Simulation summary

[GGA-PBEsol] Sc3Al2N5 (space group R-3m): theoretical E_gap = 0.4 eV
[GGA-PBEsol] Y₈Si₅C (space group I4̄, no. 82), (001) plane strained biaxially by -1.2% (remark: without LO-TO splitting): highest optical phonon frequency at Γ = 371 cm^-1
[r²SCAN] ordered Cd₀.₈Hg₀.₂Te (space group R3m, no. 160): theoretical E_gap = 0.6 eV [expt.: Cd0.8Hg0.2Te (alloy, F-43m): band gap 1.05 eV (300 K, optical transmission)]
[AM05] NaNO2 (space group Imm2): heat of formation = -1.1 eV per atom [expt.: formation enthalpy -359 kJ/mol (rhombic, 298 K)]
[GGA-PBEsol] B19 VPt: N(E) within ~0.2 eV of EF = 0.944 states/eV per atom, average Fermi velocity = 3.319 10⁵ m/s
[MACE-MPA-0 (machine-learned potential)] NiAu3 (space group P4/mmm), -3% biaxial strain in the (001) plane: minimum optical phonon frequency ω_min at the Γ point (imaginary modes negative) = 51.20 cm^-1
[r²SCAN+rVV10] NaHgSb (space group P4/nmm, no. 129): theoretical E_gap = 0.0 eV
[HSE] RbNbO₃ (space group R3m, no. 160): theoretical E_gap = 3.8 eV
[LDA] NaKInGaF6 (space group F-43m): θD from elastic constants = 322.6 K
[r²SCAN] V₂MoCr (space group Immm, no. 71): N(E) within ~0.4 eV of EF = 0.953 states/eV per atom
[optB88-vdW] α-MoB₂: volume = 9 A^3/atom [expt.: volume 8.27 Å³/atom (diffraction)]
[r²SCAN] Na2Ti2O5 (space group C2/m): volume = 13 A^3/atom
[r²SCAN] InGa₂Al₃P₆ (space group P4̄m2, no. 115), external pressure of 1.5 GPa (remark: doubtful: differences from other cells or methods may come from unequal k-meshes, smearings or other settings): minimum optical phonon frequency ω_min at the Γ point (imaginary modes negative) = 66.15 cm^-1
[optB88-vdW] RaPbSe₂ (space group R3̄m, no. 166): heat of formation = -1.3 eV per atom
[GGA-PBEsol] In₄Al₃N₂Sb₅ (space group R3m, no. 160) (remark: without LO-TO splitting): highest optical phonon frequency at Γ = 672 cm^-1
[HSE] ordered MgSe₀.₅Te₀.₅ (space group R3̄m, no. 166): θD from elastic constants = 333.7 K
[r²SCAN] W₂S₅O (space group C2/m, no. 12): highest phonon frequency at q = 0 for the cell used in the calculation = 703.1 cm^-1
[PET-OMat-S (machine-learned potential)] ScAlGe (space group I4/mmm): minimum optical phonon frequency ω_min at the Γ point (imaginary modes negative) = 103.3 cm^-1
[r²SCAN] trirutile-type MgBi₂O₆, (001) plane strained biaxially by -0.5%: volume = 13 A^3/atom
[r²SCAN] Ba₃Sc₃Ge₂SbO₁₄ (space group P321, no. 150): theoretical E_gap = 4.2 eV
[OFR2] PtTiCu₂ (space group Cmmm, no. 65): N(E) within ~0.2 eV of EF = 0.549 states/eV per atom, average Fermi velocity = 3.868 10⁵ m/s
[OFR2] CoAl₂ (space group Fm3̄m, no. 225), cell parameters taken from PtAl₂: N(E) within ~0.2 eV of EF = 0.727 states/eV per atom, average Fermi velocity = 5.094 10⁵ m/s, maximum site-projected spin moment = 0.009 μB
[LDA] In4P2AsSb (space group P3m1), -2% biaxial strain in the (0001) plane: strain energy = 8.873 meV/atom, average in-plane stress (tensile positive) = -2.601 GPa
[HSEsol] ordered RbMg₀.₅Cd₀.₅F₃ (space group Fm3̄m, no. 225), +2.25% biaxial strain parallel to (001), zero out-of-plane strain: theoretical E_gap = 7.0 eV